- CdMgS2 in P3m1, -1% biaxial strain in the (10-10) plane: PBEsol+D3(BJ) electron band mass 0.18 mₑ
- NbRh2 in I4/mmm: GGA-PBEsol bulk modulus B0 249 GPa
- SrO in P63/mmc: HSE06+BSE reflectance at 589 nm 12.55 %, refractive index n (λ = 589 nm) 2.097 [measured: SrO (rock-salt, Fm-3m): refractive index = 1.87 (at 589 nm)]
- CoCu5Pd3 in Imm2, at 10 GPa: GGA-PBEsol maximum distance from Pd to its first-shell neighbors 2.645 Å, volumetric strain -4.787 %
- Cl5RbZn2 in C2: GGA-PBEsol theoretical minimum direct energy gap 4.168 eV
- Se2SnTe2Ti in P3m1, at 1.5 GPa: rev-vdW-DF2 atomic volume 25.8 Å3/atom
- Ca2Ge3O8 in C2/m: rigid-ion Morse (force field) atomic volume 11.8 Å3/atom
- In2Ni3 in P-3m1: GGA-PBEsol crystal density 8.838 g/cm^3, mean nearest-neighbor separation 2.488 Å, unit cell dimension a 4.079 Å, cell length c 5.290 Å, mean radius of the first coordination shell around the nickel site 2.583 Å
- C7H4Br2O in P21: HSE06+D3 atomic volume 13.8 Å3/atom
- AgCo2In4Ti4 in P2/m, +1.2% biaxial strain in the (001) plane: SevenNet-l3i5 (machine-learned potential) atomic volume 18.2 Å3/atom
- Te in P3_121: HSE theoretical minimum direct energy gap 1.060 eV [measured: band gap = 0.34 eV (300 K)]
- A15 Mo3Pt in Pm-3n: HISS theoretical band gap Eg 0.00 eV [measured: band gap = 0 eV (A15, a metal, no gap)]
- ZnPo in P63mc, +3% biaxial strain in the (0001) plane, other dimensions held: BLYP E_strained − E_unstrained 12.72 meV per atom, mean in-plane normal stress in the tension-positive convention 1.868 GPa
- Ag3Cu4 in I4/mmm, -3% biaxial strain in the (001) plane: r²SCAN unit cell dimension a 2.794 Å, cell length c 25.00 Å, crystal density 9.832 g/cm^3, mean nearest-neighbor separation 2.588 Å, shortest center-to-vertex distance in the Ag coordination polyhedron 2.706 Å, maximum distance from Ag to its first-shell neighbors 3.345 Å
- Hg4STe3 in P3m1: Stillinger-Weber (force field) elastic modulus C44 14.26 GPa, VRH Poisson's ratio 0.349, polycrystalline longitudinal sound velocity 2.915 km s⁻¹, vt (polycrystal) 1.403 km s⁻¹, θD from elastic constants 149.0 K
- CaGeMg in P-62m, +2.4% uniaxial strain along [0001]: SOGGA11 lowest photon energy hν with α ≥ 10 μm⁻¹ 1.482 eV, reflectance at 589 nm 57.80 %, refractive index n (λ = 589 nm) 4.568, extinction coefficient k at 589 nm 3.507, refractive index n (λ = 193 nm) 0.810, extinction coefficient k at 193 nm 1.691
- VPt3 in I4/mmm, on the lattice of VAg3: r2SCAN-L density of states N(E) averaged over approximately EF ± 0.2 eV 0.964 states/eV per atom, Fermi-surface average of vF 3.117 10⁵ m/s, spin polarization around the Fermi energy 49.72 %, largest single-site spin moment (m_max) 1.335 μB [measured: unstrained VPt3 (phase not stated): ordered moment = 1 μB (for V, 1.7 K, atomically ordered)]
- BrCuINa in P3m1, on the lattice of AgCuBrI: GGA-PBEsol lowest zone-center optical phonon frequency (negative if imaginary) 14.25 cm^-1
- FeNi12Pt3 in P4/mmm, at 4 GPa: GGA-PBEsol theoretical band gap Eg 0.00 eV
- AgGaSe2 in Ibam: GGA-PBEsol (remark: doubtful) orientationally averaged effective hole mass (harmonic average) 0.727 mₑ
- F3LiNa2O3W in R3: DFT-LDA (remark: doubtful: it includes the strain energy of another functional's geometry) ΔEf -2.86 eV per atom
- AlBaLaO4 in Imma: r²SCAN ΔEf -3.10 eV per atom
- HgMgTe2 in P3m1: GGA-PBEsol (remark: doubtful: the gap is so narrow that the bands may be inverted) orientationally averaged effective hole mass (harmonic average) 0.113 mₑ
- C6FeGe2N6 in P-3, at 1 GPa: PBEsol+DMFT long-time d-shell moment in the paramagnet (maximum over sites) 0.046 μB, largest equal-time local magnetic moment of any d shell 1.440 μB
- Al6ScY2Zn6 in Fmmm, -2.4% uniaxial strain along [001]: HSE theoretical band gap Eg 0.00 eV
- B3Rh2 in P6_3/mmc: MACE-MPA-0 (machine-learned potential) (remark: doubtful: it relaxed to a cell whose proportions differ from the given one's by over 8%) atomic volume 9.7 Å3/atom
- Cd2SSeTe6Zn6 in Cm: HSE theoretical band gap Eg 1.69 eV
- CdHg2Mg2Te5 in C222: GGA-PBEsol ΔEf -0.46 eV per atom
- Cl5CsFTcTl in P4mm: HISS (remark: doubtful: it includes the strain energy of another functional's geometry) energy relative to the Imm2 ordering -7.192 meV per atom
- FePt6Au in P4/mmm: DFT-LDA (remark: doubtful) density of states N(E) averaged over approximately EF ± 0.2 eV 0.916 states/eV per atom, spin polarization around the Fermi energy -15.37 %, magnetocrystalline anisotropy energy (positive for an easy axis) 0.220 meV per atom, MCA energy density (+ easy axis, − easy plane) 2.414 MJ/m³
- MgO4W in I4_1/a: GGA-PBEsol atomic volume 10.8 Å3/atom [measured: MgO4W (P2/c): volume = 10.98 Å³/atom (diffraction)]
- MgC2 in P42/mnm, -1.5% biaxial strain in the (100) plane: HLE17 electron band mass 0.50 mₑ